| crystal | space group | measured | functional | result |
|---|---|---|---|---|
| In2Ga3TlSb6 | Pmm2 | - | PET-OMat-S (machine-learned potential) | Hill shear modulus 19.85 GPa; E_Hill 50.69 GPa |
| rock-salt PbSe | Fm-3m | shear modulus 25.3 GPa (rock salt, ultrasonic sound velocity), Young's modulus 65.2 GPa (300 K, ultrasonic pulse-echo), C11 123.7 GPa (rock salt, 298 K), C12 19.8 GPa (rock salt, 195.8 K), C44 15.9 GPa (300 K), Poisson's ratio 0.291 (isotropic average of measured elastic constants) | PET-OMAD-S (machine-learned potential) | Hill shear modulus 21.63 GPa; E_Hill 56.38 GPa; stiffness matrix element C11 123.7 GPa; stiffness matrix element C12 9.79 GPa; stiffness matrix element C44 9.78 GPa; VRH Poisson's ratio 0.303 |
| ordered AlSe0.75S0.25 | P3m1 | - | PET-MAD-S 1.6+D3(BJ) (machine-learned potential) | Hill shear modulus 23.15 GPa; E_Hill 58.06 GPa; stiffness matrix element C11 105.4 GPa; stiffness matrix element C12 28.73 GPa; stiffness matrix element C13 11.76 GPa; stiffness matrix element C33 58.85 GPa |
| Sr3TeO6 | R-3 | - | CHGNet 0.3.0 (machine-learned potential) | Hill shear modulus 37.35 GPa; E_Hill 99.11 GPa; VRH Poisson's ratio 0.327; polycrystalline longitudinal sound velocity 5.281 km s⁻¹; polycrystalline transverse sound velocity 2.678 km s⁻¹; θD^el 358.3 K |
| Mg | Fm-3m | Mg (P63/mmc): shear modulus 17.2 GPa (293 K, isotropic aggregate), Young's modulus 44 GPa (tensile), Poisson's ratio 0.29 (polycrystal, 295 K) | PET-OMat-S (machine-learned potential) | Hill shear modulus 12.10 GPa; E_Hill 31.65 GPa; stiffness matrix element C11 35.02 GPa; stiffness matrix element C12 23.79 GPa; stiffness matrix element C44 20.09 GPa; VRH Poisson's ratio 0.308 |
| Ti2V2Si3Hf | Pmmm | - | PET-OMat-S (machine-learned potential) | Hill shear modulus 54.40 GPa; E_Hill 145.2 GPa; VRH Poisson's ratio 0.335; polycrystalline longitudinal sound velocity 5.840 km s⁻¹; polycrystalline transverse sound velocity 2.911 km s⁻¹; θD^el 395.3 K |
| Ba2SbNbO6 | P4/mmm | - | MACE-MPA-0 (machine-learned potential) | Hill shear modulus 55.33 GPa; E_Hill 141.2 GPa; stiffness matrix element C11 215.7 GPa; stiffness matrix element C12 61.22 GPa; stiffness matrix element C13 56.99 GPa; stiffness matrix element C33 170.6 GPa |
| HgSrN | P42/mmc | - | PET-MAD-S 1.6 (machine-learned potential) | Hill shear modulus 26.82 GPa; E_Hill 69.66 GPa; stiffness matrix element C11 131.0 GPa; stiffness matrix element C12 50.98 GPa; stiffness matrix element C13 25.26 GPa; stiffness matrix element C33 79.36 GPa |